Simulation summary

LuTl2InCl6 (R3) by PET-OMat-S (machine-learned potential) => wavenumber of the lowest-lying optical phonon at the Brillouin zone centre (negative if imaginary) 29.59 cm^-1
ZrVI6 (P-31m) by r²SCAN+D3(BJ) (remark: not the ground state) => hole effective mass mh* harmonically averaged over directions 1.465 mₑ, largest local magnetic moment (spin contribution) 2.647 Bohr magnetons
LaSeF (R-3m) by SevenNet-0 (machine-learned potential) => B0 63 GPa
BGaAl3As5 (Imm2) by SevenNet-0 (machine-learned potential) => B0 67 GPa
Al4SeS3Cl4 (P3m1) by r²SCAN+D3(BJ) => volume 24 A^3/atom
NbNi2Sn (Fm-3m) by HSE => wavenumber of the lowest-lying optical phonon at the Brillouin zone centre (negative if imaginary) 134.9 cm^-1
AgCuIn2Se4 (I-4), [001]–[100] shear strain: +1.5% by HSE => calculated bandgap 0.8 eV; vs measured: AgCuIn2Se4 (alloy, I-42d): band gap 1.14 eV (film, optical absorption)
Sb4Se4TeS (P2/m) by HSE06+D3(BJ) => ΔH_mix relative to Sb2Se2Te (R-3m) and Sb2Se2S (R-3m) 20.45 meV atom⁻¹